Computed values

[PBE] L21 FeCo₂Si: theoretical density = 7.548 g/cc, mean nearest-neighbor separation = 2.434 Å, cell length a = 5.621 Å, mean distance between the silicon site and the 8 closest atoms = 2.434 Å [experimental value: a = 5.647 Å (L2_1 full-Heusler)]
[MACE-MPA-0 (machine-learned potential)] ScCoSi [Pnma], -0.75% uniaxial strain along [100]: average volume per atom = 14.5 Å³ per atom
[AM05] MgZnO2 [R-3m]: calculated band gap = 2.60 eV [experimental value: MgZnO2 (alloy, P63mc): band gap = 4.5 eV (film)]
[SevenNet-l3i5 (machine-learned potential)] scandium indium oxide (ScInO₃) [R32, No. 155], ε_[1-100] = +0.5%, uniaxial: strain energy per atom = 0.172 meV atom⁻¹, uniaxial normal stress (compression negative) = 0.874 GPa
[HSE06] CoMoS₂Se₂, two-dimensional crystal, in-plane uniaxial ε = -1.5%, ⊥ shortest lattice translation (remark: doubtful: this k-mesh is coarse for a metal): WF = 5.28 eV
[LDA] hafnium zirconium titanium nitride (Hf₂Zr₂Ti₃N₇) [R3m, No. 160], (0001) plane strained biaxially by -0.75%: electronic density of states near the Fermi level (within about 0.4 eV) = 0.343 states/eV per atom, strain energy per atom = 1.938 meV atom⁻¹, mean in-plane stress (negative in compression) = -3.899 GPa
[PBE] palladium nickel silicide (PdNi₃Si₄) [Pm, No. 6], (100) plane strained biaxially by +1%: distance from Si to its farthest first-shell neighbor = 2.771 Å, strain along the (100) plane normal = -1.087 %
[LDA] ordered In₀.₅Ga₀.₅Se [P-6m2, No. 187]: calculated band gap = 0.25 eV
[PBEsol] TiMo₅ intermetallic [P2/m, No. 10]: cell length a = 2.736 Å, cell length b = 4.413 Å, unit-cell edge length c = 7.620 Å, theoretical density = 9.521 g/cc, mean nearest-neighbor separation = 2.685 Å, conventional-cell β = 90.39 °
[r2SCAN] BiSbSe₃, two-dimensional crystal (remark: doubtful): EA = 5.06 eV
[LDA] ordered Sn₀.₅Ge₀.₅ [F-43m, No. 216]: cell length a = 6.057 Å, theoretical density = 5.718 g/cc, mean nearest-neighbor separation = 2.623 Å, minimum distance from Sn to any other atom = 2.623 Å
[PBEsol] TiSeTe, two-dimensional crystal, fixed HfSeTe cell (remark: doubtful): electronic density of states near the Fermi level (within about 0.2 eV) = 0.285 states/eV per atom